Computed values

| Formula | Symmetry | Case | Functional | Remark | Result | experiment |
|---|---|---|---|---|---|---|
| In2AlAs3 | P-3m1 | neutral V_{As} defect (next to 6 In), 24 atoms per supercell | PBEsol | - | mean outward shift of the defect site's first shell of neighbours 0.081 Å; largest shift of a host atom 0.093 Å | - |
| CePd2In8 | C2/m | - | HSE06 | doubtful: it includes the strain energy of another functional's geometry | formation energy -0.41 eV/atom | - |
| La3Au2As4 | - | (010)-oriented slab, thickness ≈ 8 Å, indices referred to the ordered cell, P substituted for the outermost As | r²SCAN | - | work function 3.78 eV | - |
| Sc6Sb2P | P-62m | - | HSE06 | - | bulk modulus 89 GPa | - |
| TaW3Mo2 | P4/mmm | Bi_{W} defect (next to 4 Mo and 4 W), sublattice concentration 1/12 | HSE06 | - | density of states within about 0.4 eV of the Fermi level 0.432 states/eV per atom | - |
| PtPd9Zn2 | P4/mmm | - | HSE06 | - | density of states within about 0.4 eV of the Fermi level 0.767 states/eV per atom | - |
| HfZr2N3 | P-6m2 | neutral Zr vacancy (site 2 of 3), 48-atom cell | r²SCAN | - | density of states within about 0.4 eV of the Fermi level 0.247 states/eV per atom | - |
| In5N4P | R3m | (11-20) surface plane, 5.4 Å slab | HSE06 | - | ionization potential 5.42 eV | - |
| LaPd6Te2 | I4mm | - | PBEsol | - | bulk modulus 104 GPa | - |
| zinc-blende aluminum phosphide | F-43m | Te_{Al} defect, 12.5% Te doping | SCAN | - | computed gap between filled and empty levels 0.000 eV | - |
| Pt12InSn3 | P4/mmm | Pd substituting for Pt (site 1 of 5), 1 in 24 | PBEsol | - | density of states within about 0.4 eV of the Fermi level 0.424 states/eV per atom | - |
| Ru2CoAl3 | P-3m1 | Ag substituting for Ru, 1 in 12 | LDA | - | density of states within about 0.4 eV of the Fermi level 0.664 states/eV per atom | - |
| Cu2SiSe2S | Cmc2_1 | - | HSE06 | - | hole mass (harmonic mean over directions) 0.660 m_e; energy of mixing from Cu2SiS3 and Cu2SiSe3 in the Cmc21 structure 13.7 meV/atom | - |
| BeCN2 | I-4m2 | - | MGGAC | doubtful | hole mass (harmonic mean over directions) 0.782 m_e | - |
| cadmium indate (CdIn2O4) | I4_1/amd | vanadium at the indium position, sublattice concentration 1/8 | DD-r²SCANH | - | computed gap between filled and empty levels 2.025 eV; net spin moment of the cell 2 μB; largest spin moment on one atom 1.684 μB | - |
| Ti4C2AsP | P-6m2 | neutral Ti_{i} defect, pure-element reservoirs, 32-atom supercell | LDA | doubtful: it includes the strain energy of another functional's geometry | formation energy 2.83 eV | - |
| Ge5Si2 | Cm | B substituting for Si (site 3 of 4), 1 in 12 | PET-OMat-S (machine-learned potential) | - | substitution energy 0.95 eV | - |
| PtPdTe2Se2 | Pc | Br_{Te} defect (next to 1 Pd, 2 Pt and 1 Se), sublattice concentration 1/8 | r²SCAN | doubtful: it includes the strain energy of another functional's geometry | substitution energy 0.22 eV | - |
| V10Mn | C2/m | (1 0 0) surface plane, 6.9 Å slab | r²SCAN | - | surface energy 3.00 J/m2 | - |
| Ca2GeS4 | P21 | neutral Ca vacancy (site 1 of 2), 28-atom cell, from the pure elements | PBEsol | - | formation energy 5.73 eV | - |
| In2Ga4P3Sb3 | P3m1 | neutral Sb_{In} defect (next to 3 P and 1 Sb), 48 atoms per supercell | r²SCAN | - | mean outward shift of the defect site's first shell of neighbours 0.119 Å; largest shift of a host atom 0.149 Å | - |
| beta-silver molybdate | - | - | HSE06 | - | volume 14.8 Å³/atom | volume = 14.45 Å³/atom (298 K, diffraction) |
| Pt2In3 | P-3m1 | Tl substituting for In (11-fold site), 1 in 18 | r²SCAN | - | lattice constant a 4.572 Å; lattice constant c 5.583 Å; mean distance from the doped site to its 11 nearest neighbours 3.063 Å; change in volume per atom 0.495 % | - |
| ordered Si0.5Ge0.5O2 | Cmmm | (0 1 0) surface plane, 12.3 Å slab | HSE06@PBE | - | computed smallest direct gap 4.242 eV | - |
| Zr5SnSb2 | C2/c | neutral V_{Zr} defect (site 1 of 3), pure-element reservoirs, 32-atom supercell | r²SCAN+SOC | doubtful: it includes the strain energy of another functional's geometry | formation energy 1.71 eV | - |
| Ta3W | R-3m | (0001) surface plane, 5.6 Å slab | HSE06 | - | density of states within about 0.2 eV of the Fermi level 0.774 states/eV per atom | - |
| CaSc2Zr3N6 | P-1 | Bi_{Zr} defect (site 2 of 2), sublattice concentration 1/9 | LDA | - | density of states within about 0.4 eV of the Fermi level 0.191 states/eV per atom | - |
| delafossite silver aluminate | R-3m | Cd_{Ag} defect, sublattice concentration 1/7 | PBEsol | - | substitution energy 0.20 eV | - |
| Ti4NbN4 | I4/m | (1 0 0) surface plane, 10.0 Å slab | PET-OMat-S (machine-learned potential) | - | surface energy 2.21 J/m2 | - |
| HfFeB4 | Cmmm | neutral C_{i} defect, pure-element reservoirs, 24-atom supercell | r²SCAN | - | formation energy 5.10 eV | - |
| SrRuSn3 | I4mm | (1 0 0) surface plane, 4.8 Å slab | TM | - | work function 3.83 eV | - |
| Ir2Rh | I4/mmm | (100) surface, 5.4 Å film | MACE-MPA-0 (machine-learned potential) | - | surface energy 2.82 J/m2 | - |